Task: estimate the PET-OMat-S (machine-learned potential) result for MnFe6Co in P4/mmm.
Answer: bulk modulus K 164 GPa

Q: What does RPBE give for LaLuAl2O6 in R32?
A: The calculated direct gap Eg,dir is 5.134 eV.

Task: estimate the PBE result for Co2PdNi4 in R-3m (+2.4% biaxial strain in the (0001) plane).
Answer: lattice strain perpendicular to the (0001) planes -1.480 %

Q: What does PET-OMAD-S (machine-learned potential) give for cubic cesium lead tribromide (under +3.6% shear between [110] and [001])?
A: The lowest zone-center optical phonon frequency (negative if imaginary) is -26.91 cm^-1.

Task: estimate the PBE result for Sr2TiMnO6 in P4/mmm, tetragonal (+0.8% equibiaxial strain in (001)) (remark: not the ground state).
Answer: highest spin magnetic moment among all atomic sites 2.644 μ_B, elastic strain energy 1.341 meV atom⁻¹ and mean in-plane stress (negative in compression) 2.508 GPa

Task: estimate the PBEsol result for W2Mo in P-3m1, trigonal (+1.5% equibiaxial strain in (0001)).
Answer: cell length a 4.517 Å, unit cell dimension c 2.692 Å, crystal density 16.18 g cm⁻³, average nearest-neighbour interatomic distance 2.692 Å, shortest bond length from Mo to its first coordination sphere 2.692 Å and distance from Mo to its farthest first-shell neighbor 2.756 Å

Q: What does WC give for fcc nickel (4.5 GPa)?
A: The volume per atom is 10 Å³/atom.
As measured, Ni (Fm-3m) at ambient pressure has a volume of 10.94 Å³/atom (293 K, diffraction).

Task: estimate the PBE result for Heusler FeCo2Ge in Fm-3m, cubic (7.5 GPa).
Answer: volume per atom 11 Å³/atom